With PBE0@PBE, we obtain for hexagonal Rb3Sb in P63/mmc a calculated direct band gap of 1.421 eV. When Rb3Sb (cubic, Li3Bi type, Fm-3m) is measured, the band gap is 1.0 eV (p-type).

With DFT-PBE, we obtain for Hf₂Si₂Ge₃C in Fmm2 a crystal density of 7.048 g cm⁻³, an average nearest-neighbor distance of 2.230 Å, an a-axis lattice constant of 5.376 Å, a cell length b of 8.433 Å, a cell length c of 13.37 Å and a mean distance between the Hf site and its first-shell neighbors of 2.216 Å.

With PET-MAD-S 1.6 (machine-learned potential), we obtain for ZrGeO₄ in R-3m ([1-100]–[0001] shear strain: +2.4%) a strain energy Es of 0.331 meV atom⁻¹ and a shear stress component of 0.356 GPa.

With PBE0@PBE, we obtain for Pb2SeTe in R-3m (at 1 GPa) a calculated direct band gap of 1.267 eV. In experiments on PbSe0.5Te0.5 (alloy, Fm-3m) at ambient pressure, the band gap is 0.3 eV (300 K, optical gap).

Calculations on SrCaHfIrO₆ in I-4 with DFT-PBE yield a net magnetic moment μ of 0.09 μ_B/atom.

With DFT-PBEsol, we obtain for Pb₄SnTe₅ in C2/m (-0.5% isotropic strain within the (100) plane) a hole effective mass (harmonic mean over directions) of 0.080 m0, a strain energy Es of 0.427 meV atom⁻¹ and a mean in-plane stress σ∥ (positive = tensile) of -0.390 GPa.

With PET-OMat-S (machine-learned potential), we obtain for LiCdAuSn in F-43m a volume of 19.9 Å³ per atom.

Calculations on CaZn₂Pb₂ in P4/nmm with DFT-PBE yield an electronic density of states near the Fermi level (within about 0.2 eV) of 0.291 states/eV per atom.

Calculations on a nanosheet of HfSe₂ with DFT (r2SCAN) (remark: without LO-TO splitting) yield a highest-frequency Γ mode without LO–TO splitting of 228 cm^-1.

Calculations on YNi₄B in P6/mmm (+3.6% (10-10) biaxial strain, out-of-plane dimension fixed) with DFT (r2SCAN) yield an electronic density of states near the Fermi level (within about 0.4 eV) of 0.616 states/eV per atom, a strain energy Es of 36.28 meV atom⁻¹ and a mean in-plane stress σ∥ (positive = tensile) of 12.11 GPa.

Calculations on Hf2ZrSiO8 in I-4m2 with DFT (r2SCAN) yield a volume of 12.0 Å³ per atom.

With GLLB-SC, we obtain for InGa₂N₃ in P3m1 (+3% isotropic strain within the (0001) plane) a hole effective mass (harmonic mean over directions) of 0.500 m0.

Calculations on a sheet of WMoSe4 with DFT-PBE yield a lowest optical-branch frequency at the BZ center (negative for an imaginary mode) of 100.2 cm^-1.

Calculations on γ-Nb₄N₃ in I4/mmm (-2.4% isotropic strain within the (001) plane) with DFT (LDA) yield an electronic density of states near the Fermi level (within about 0.2 eV) of 0.371 states/eV per atom, a strain energy Es of 35.17 meV atom⁻¹ and a mean in-plane stress σ∥ (positive = tensile) of -21.29 GPa.

With DFT (r2SCAN), we obtain for double perovskite Ba₂LuSbO₆ a calculated direct band gap of 4.400 eV.

With r²SCAN+D3(BJ), we obtain for HfZrSe3Te in P3m1 a volume of 26.6 Å³ per atom.

Calculations on ZnCdTe2 in P-4m2 (+3.6% biaxial strain in the (001) plane, other dimensions held) with DFT (r2SCAN) yield a strain energy Es of 21.90 meV atom⁻¹ and a mean in-plane stress σ∥ (positive = tensile) of 2.975 GPa.

Calculations on CsCl-type MgTl (+0.75% isotropic strain within the (001) plane) with DFT-PBEsol yield a volume of 23.9 Å³ per atom. Experimentally, unstrained MgTl (Pm-3m) has a volume of 23.88 Å³/atom (diffraction).

Calculations on a nanosheet of HfSnS₄ with DFT-PBEsol yield a valence band maximum below the vacuum level of 6.50 eV.

Calculations on NbP₂ in P6/mmm with PET-OMAD-S (machine-learned potential) yield a lowest optical-branch frequency at the BZ center (negative for an imaginary mode) of -34.45 cm^-1.

With DFT-PBEsol, we obtain for AgAu₆Al₅ in P3m1 a crystal density of 11.88 g cm⁻³, an average nearest-neighbor distance of 2.665 Å, an a-axis lattice constant of 2.990 Å, a cell length c of 25.72 Å and a mean distance d_avg of the 12 nearest atoms from the Al site of 2.842 Å.

Calculations on layered alpha-LiAlO₂ (-1.2% isotropic strain within the (0001) plane) with rigid-ion Morse (force field) yield a volume of 7.8 Å³ per atom. Experiment gives unstrained LiAlO2 (P41212) a volume of 10.43 Å³/atom (345 K, diffraction).

With PBE+D3(BJ), we obtain for a nanosheet of InGaS₂ (uniaxially strained in-plane by +1.5%, normal to a shortest lattice vector) a calculated energy gap of 1.88 eV.

Calculations on La2CoCuSb4 in P-4m2 with DFT-PBE yield a volume of 24.9 Å³ per atom.

Calculations on BaB2S4 in Cc (-1.2% biaxial strain in the (100) plane) with DFT-PBEsol yield an effective mass of electrons of 1.16 m0.

Calculations on Ta₅CrC₆ in Cmmm with MACE-MPA-0 (machine-learned potential) yield a Hill-averaged shear modulus GH of 195.7 GPa and an isotropic Young's modulus in the Voigt–Reuss–Hill (VRH) scheme of 495.2 GPa.

Calculations on B2 CaHg with PBE+D3 yield an electronic density of states near the Fermi level (within about 0.2 eV) of 0.573 states/eV per atom, an average Fermi velocity of 7.835 10⁵ m/s, a Hill-averaged shear modulus GH of 23.27 GPa, an isotropic Young's modulus in the Voigt–Reuss–Hill (VRH) scheme of 58.41 GPa, a C11 of 62.27 GPa and a C12 of 28.49 GPa.

With WC, we obtain for CrGa₄ in Immm (remark: not the ground state) an electronic density of states near the Fermi level (within about 0.2 eV) of 0.477 states/eV per atom, a spin polarisation in the vicinity of the Fermi level of 2.98 % and a maximum local spin moment of 3.526 μ_B.

Calculations on FeSi in P213 (on the lattice of OsSi) with DFT-PBEsol yield a C44 of 77.85 GPa, a maximum local spin moment of 1.181 μ_B, a Poisson's ratio from the Hill-averaged bulk and shear moduli of 0.074, a longitudinal wave velocity of the polycrystalline aggregate of 4.957 km/s, an isotropic aggregate VS of 3.362 km/s and an elastic Debye temperature θD of 459.7 K. When unstrained FeSi (P213) is measured, the C44 is 139.2 GPa (single crystal, 6.5 K, ultrasonic pulse-echo) and the Debye temperature is 520 K.

Calculations on GaAlNSb in Pmm2 with SCAN yield an average Fermi velocity of 7.826 10⁵ m/s.

Calculations on MgZnO₂ in Pm (-1% isotropic strain within the (010) plane) with rigid-ion Morse (force field) yield a strain energy Es of 0.906 meV atom⁻¹ and a mean in-plane stress σ∥ (positive = tensile) of -1.183 GPa.

With PBE+D3(BJ), we obtain for HfZrS₄ in P-3m1 a volume of 21.6 Å³ per atom.